DFT results

Task: estimate the r²SCAN result for L12 Al₃Sc (#221) (P = 10 GPa).
Answer: lowest zone-center optical phonon frequency (negative if imaginary) 281.3 cm^-1, EPC constant λ 0.166 and electron mean free path (EMFP) at 300 K 29.71 nm

Task: estimate the PBEsol result for Cu₂NiRu (#139) (constrained to the NiAgCu₂ lattice).
Answer: near-Fermi-level density of states (DOS, window half-width ≈ 0.2 eV) 1.146 states/eV per atom, average Fermi velocity 1.925 10⁵ m/s, spin polarization near the Fermi level -44.46 %, max. atomic spin moment ms 0.997 Bohr magnetons, ħω_p (directional average) 3.408 eV and ab-plane unscreened plasma frequency 3.553 eV

As measured, AgCl (Fm-3m) has a volume of 21.33 Å³/atom (diffraction).
Task: estimate the PBEsol result for rock-salt AgCl (Fm-3m).
Answer: V/N 20 Å³/atom

Task: estimate the PBEsol result for Al₂Cu (#123) (constrained to the IrAl₂ lattice).
Answer: ab-plane ρ × λ 9.360 10⁻¹⁶ Ω m² and ρ × λ parallel to the c axis 8.452 10⁻¹⁶ Ω m²